YRh2PtB (P4/mmm, No. 123), in the LaRh2PtB lattice by r²SCAN (remark: doubtful) -> resistivity from phonons at 300 K (in the basal plane) 14.55 μΩ cm, resistivity from phonons at 300 K (along c) 35.91 μΩ cm, electron-phonon coupling constant λ 0.060, electrons' mean free path at 300 K 90.89 nm
CuAgZn2 (Fm-3m, No. 225), in the PdAgZn2 lattice by HISS -> computed band gap 0.00 eV
TaW2S2Se4 (P3m1, No. 156) by HISS+SOC -> density of states within about 0.2 eV of the Fermi level 0.325 states/eV per atom
Cs2LiInCl6 (P-3m1, No. 164), +1.5% uniaxial deformation along [1-100] by HSE06 -> mean transverse strain -0.276 %
MoI6 (R-3), at 8 GPa by r²SCAN+rVV10 -> density of states within about 0.2 eV of the Fermi level 0.511 states/eV per atom
CaLiScIn (F-43m, No. 216) by HSE12s+SOC -> computed band gap 0.00 eV
Ti2SnS5Se (P3m1) by rVV10 -> bulk modulus 40 GPa
Pt2PdAl (P4/mbm) by EAM (force field) (remark: doubtful) -> elastic constant C44 75.69 GPa, Poisson's ratio (Hill average) 0.382, longitudinal speed of sound in a polycrystal 4.597 km/s, transverse speed of sound in a polycrystal 2.008 km/s, elastic Debye temperature 274.1 K
Ba3CoN2O (P4/mmm, No. 123) by PBEsol -> transverse speed of sound in a polycrystal 2.222 km/s, elastic Debye temperature 270.4 K
LuOBr (P4/nmm) by r²SCAN+D3(BJ) -> volume 19.5 Å³ per atom [expt.: volume = 19.73 Å³/atom (293 K, diffraction)]
V2MnIr2Ru (I4mm, No. 107) by MGGAC -> net moment 1.09 μB per atom
3R-WSe2 (R3m, No. 160) by vdW-DF2 -> volume 23.5 Å³ per atom [expt.: WSe2 (P63/mmc): volume = 20.15 Å³/atom (diffraction)]
InGaS2Se (Cm, No. 8), under biaxial strain of +2.25% in the (001) plane by HSE06 -> volume 26.3 Å³ per atom
BaPbWO6 (P312, No. 149) by PET-MAD-S 1.6 (machine-learned potential) (remark: without LO-TO splitting) -> top optical phonon 767 cm⁻¹
ordered Mg0.75Hg0.25S (Cmmm, No. 65), under +5.4% shear between [100] and [010] by HSE06 (remark: without LO-TO splitting) -> top optical phonon 320 cm⁻¹
CaPbF6 (R-3, No. 148) by SevenNet-l3i5 (machine-learned potential) -> lowest optical phonon at the zone centre (negative if imaginary) -76.54 cm⁻¹
GeSiC2 (P-6m2), +1% uniaxial strain along [11-20], other dimensions held by M11 -> computed band gap 6.42 eV
Cd2HgSeTeS (C2, No. 5) by Stillinger-Weber (force field) -> volume 28.7 Å³ per atom
TiSiO4 (Cmmm, No. 65), at 15 gigapascals by r²SCAN -> lattice constant a 6.108 Å, lattice constant b 6.165 Å, lattice constant c 2.756 Å, density 4.479 g/cm³, mean distance to the nearest neighbour 1.789 Å, shortest distance from Si to its first shell of neighbours 1.757 Å
Sc2InAl3N6 (P-3m1, No. 164), under biaxial strain of +0.8% in the (0001) plane by SCAN0 -> computed smallest direct gap 4.339 eV, energy relative to the unstrained cell 2.222 meV/atom, mean in-plane stress, positive in tension 4.803 GPa
TlCu2InCl6 (R-3, No. 148) by PBEsol (remark: without LO-TO splitting) -> top optical phonon 281 cm⁻¹
LiGaTe2 (R-3m, No. 166) by PBEsol (remark: without LO-TO splitting) -> top optical phonon 252 cm⁻¹ [expt.: LiGaTe2 (I-42d): highest zone-centre phonon = 340 cm⁻¹ (Raman and infrared spectra)]
LiTiRhSi (F-43m, No. 216) by LDA -> bulk modulus 178 GPa
Cs2BaMnBr6 (P-3m1, No. 164), in the Cs2SrMnBr6 lattice by PBEsol -> largest spin moment on one atom 4.464 μB